DFT results

MACE-MPA-0 (machine-learned potential) predicts that Pt (Im-3m) has a volume of 16.1 Å³ per atom. Experiment gives Pt (Fm-3m) a volume of 15.09 Å³/atom (diffraction).

PET-OMat-S (machine-learned potential) predicts that VTaC2 (P3m1) (remark: without LO-TO splitting) has a highest zone-center phonon frequency of 668 cm⁻¹.

DFT (PBE) predicts that TiHfPb2O6 (P4/mmm) (at 5 GPa) has a volume of 13.1 Å³ per atom.

PBE+U predicts that Al4CuEu (Cmcm) has a lattice constant a of 4.191 Å, a lattice constant b of 15.82 Å and a lattice constant c of 6.795 Å.

PBEsol+U gives cubic perovskite MoPbO3 a density of states within about 0.2 eV of the Fermi level of 0.410 states/eV per atom.

DFT (PBEsol) predicts that Zr2PbBaO6 (Pmm2) (remark: without LO-TO splitting) has a highest zone-center phonon frequency of 709 cm⁻¹.

DFT (PBE) predicts that Ni3W2B5 (Imm2) has a largest spin moment on one atom of 0.000 μB.

DFT (PBEsol) predicts that TiSnBa2O6 (Fm-3m) (+1% uniaxial strain along [001]) has a density of 6.640 g/cm³, a mean distance to the nearest neighbour of 2.165 Å, a shortest distance from Sn to its first shell of neighbours of 2.077 Å, a longest distance from Sn to its first shell of neighbours of 2.101 Å and a mean transverse strain of -0.249 %.

PET-OMat-S (machine-learned potential) gives In6NP3Sb2 (P3m1) (-2.4% uniaxial strain along [1-100]) an energy relative to the unstrained cell of 2.628 meV/atom and a uniaxial stress, positive in tension of -1.270 GPa.

PET-OMat-S (machine-learned potential) gives AlW3C2 (P63/mmc) a lowest optical phonon at the zone centre (negative if imaginary) of 37.07 cm⁻¹.

r2SCAN+rVV10 gives CaSnO2 (P4mm) (remark: doubtful: the cell is unstable against strain in DFT) an elastic constant C44 of 7.36 GPa and a Poisson's ratio (Hill average) of 0.332.

r2SCAN+D3(BJ) gives Hf2S3Se (Imm2) a computed smallest direct gap of 0.603 eV.

DFT (PBEsol) predicts that Pd3Mg (Pm-3m) (on the lattice of MgPb3) (remark: doubtful) has a density of states within about 0.2 eV of the Fermi level of 1.270 states/eV per atom and a mean Fermi velocity of 2.709 10⁵ m/s.

DFT (PBE) predicts that V3CrO8 (C2/m) (+3% biaxial strain in the (100) plane, other dimensions held) has a mean distance to the nearest neighbour of 1.933 Å, a shortest distance from O to its first shell of neighbours of 1.904 Å and a longest distance from O to its first shell of neighbours of 2.016 Å.

PET-OMAD-S (machine-learned potential) predicts that RbNaCO3 (P3m1) (-1.5% uniaxial strain along [0001], other dimensions held) has an energy relative to the unstrained cell of 0.385 meV/atom and a uniaxial stress, positive in tension of -0.526 GPa.

MACE-MPA-0 (machine-learned potential) gives Mg2GeSnN4 (Pc) a volume of 13.3 Å³ per atom.

MACE-MPA-0 (machine-learned potential) gives CdNi (P-6m2) a volume of 15.6 Å³ per atom. In the lab, CdNi (Fd-3m) shows a volume of 15.39 Å³/atom (diffraction).

PET-OMat-S (machine-learned potential) gives Cu2InGaSe4 (I-4) a volume of 24.0 Å³ per atom.

DFT (PBEsol) predicts that Zn2SnO3 (Immm) has a computed band gap of 0.00 eV.

hybrid DFT (HSE06) gives GeSi3 (P3m1) (at 4 GPa) a computed smallest direct gap of 1.539 eV.

DFT (PBEsol) gives SnGeSSe (R3m) a volume of 22.8 Å³ per atom.

DFT (LDA) gives NiPtMn6N2 (P4/mmm) (+1.2% biaxial strain in the (001) plane) a lattice constant a of 3.707 Å, a lattice constant c of 7.275 Å, a density of 10.15 g/cm³, a mean distance to the nearest neighbour of 1.985 Å, a shortest distance from N to its first shell of neighbours of 1.805 Å and a longest distance from N to its first shell of neighbours of 1.854 Å.

DFT (PBEsol) predicts that GaInP2 (P3m1) has an elastic constant C33 of 159.6 GPa and an elastic constant C44 of 32.55 GPa.

r2SCAN0 gives GaInSc2O6 (P-3m1) (+2% biaxial strain in the (0001) plane) a computed band gap of 4.52 eV.

DFT (PBE) gives FeCo2Pd (Pmmm) a net magnetic moment of 1.58 μB per atom.

DFT (PBEsol) predicts that Mg2SrN2 (P4mm) (-1.5% uniaxial strain along [100]) has a lowest optical phonon at the zone centre (negative if imaginary) of 58.83 cm⁻¹, a mean electronic relative permittivity of 5.655 and a long-wavelength refractive index (mean over directions) of 2.378.

PBE+D3(BJ) predicts that ZrGeTe (P4/nmm) (-1.2% uniaxial strain along [001]) has an energy relative to the unstrained cell of 1.524 meV/atom and a uniaxial stress, positive in tension of -1.939 GPa.

r2SCAN+D3(BJ) predicts that GaIn3Se4 (P3m1) has a lowest optical phonon at the zone centre (negative if imaginary) of 18.44 cm⁻¹.

DFT (PBEsol) gives Fe2O3 (R-3c) (+3% biaxial strain in the (0001) plane, other dimensions held) a net magnetic moment of 0.40 μB per atom. In experiments on unstrained Fe2O3 (maghemite (γ)), the saturation moment per atom is 0.476 μB (0 K).

DFT (PBEsol) predicts that a nanosheet of FeMnP2O6 has a net magnetic moment of 0.90 μB per atom.

DFT (PBE) gives WSeO6 (Pmma) (remark: doubtful) a density of states within about 0.4 eV of the Fermi level of 0.377 states/eV per atom.

DFT (LDA) predicts that a nanosheet of SnS2 has an electron affinity of 5.42 eV.